DFT results

rhombohedral ordered TlMg₀.₅Hg₀.₅I₃ [R3, #146] by r2SCAN+rVV10 => mean energy of the filled iodine 5p states measured from the valence band edge -1.57 eV
monoclinic P [P2/m, #10] by r2SCAN+rVV10 => mean atomic volume 20 Å³ per atom [experiment: P (Cmce): volume = 19.03 Å³/atom (293 K, diffraction)]
tetragonal YRuIrSi₂ [I4̄m2, #119] by r²SCAN => modulus of elasticity in shear 107 GPa, tensile modulus 267 GPa, Poisson's ratio σ 0.25, ρ_calc 8.85 g/cm3, K 175 GPa, universal anisotropy index A^U 0.13
tetragonal Sc₂Ti₂CSb₂ [I4/mmm, #139] by r²SCAN => resistivity–mean free path product along the worst axis 28.3 ×10⁻¹⁶ Ω m²
tetragonal Na₂CaThF₈ [I4̄m2, #119] by r2SCAN with spin–orbit coupling => SOC-corrected r2SCAN band gap 7.65 eV
tetragonal Mg₄Ir₂Au [I4/mmm, #139] by r²SCAN => width of the hyperbolic frequency range 0.72 eV, avg. Im ε_inter for λ from 800 to 2500 nm 21
Mg2HfPd3 [P4/mmm] by r²SCAN => unscreened free-carrier plasma energy ħω_p 6.01 eV, smallest eigenvalue of the unscreened plasma frequency tensor 5.82 eV, first (lowest) plasmon energy 12.58 eV, plasmonic FOM (−Re ε/Im ε) at 633 nm 0.64, opaque-surface solar absorptance α_sol 33 %, visible transmittance T_vis at a film thickness of 10 nm 42 %
orthorhombic Li₃AtCl₂ [Imm2, #44] by r²SCAN => average electron effective mass 0.41 m₀